According to r2SCAN, the (100) surface of LaYBi in I4/mmm (8.9 Å film) has a surface energy of 0.88 J/m2.
At the r2SCAN level, a neutral Si-on-Ge antisite (SiGe) (site 5 of 7) in trigonal Ge7SiC4 in P3m1 (36-atom supercell) shows a mean outward shift of the defect site's first shell of neighbours of -0.085 Å and a largest shift of a host atom of 0.086 Å.
According to r²SCAN+rVV10, a Mn atom occupying a Ru lattice site (MnRu) in cubic La5Ru3Al2 in I213 (1 out of 12) (remark: doubtful: the moment doesn't fit the electron count, so bands are partly filled on this k-mesh) has a calculated gap between filled and empty levels of 0.000 eV.
According to HSE06, the (110) surface of cubic CaPdBi in F-43m (11.8 Å thick) (remark: doubtful: it includes the strain energy of another functional's geometry) has a surface energy of 0.68 J/m2.
At the r²SCAN+SOC level, the (10-10) surface of Zr3C2N in P-3m1 (8.5 Å film) shows a work function of 4.12 eV.
At the PET-OMat-S (machine-learned potential) level, orthorhombic Pt5PdCo6 in Immm shows a bulk modulus of 153 GPa.
At the SOGGA level, the (010) surface of Ca6S5 in C2/m (11.9 Å film) shows an electron affinity of 2.56 eV.
At the HISS+SOC level, the (110) surface of cubic BaF2 (4.3 Å thick) shows a calculated band gap of 8.42 eV. Measurements on bulk BaF2 (Fm-3m) find a band gap of 10.5 eV.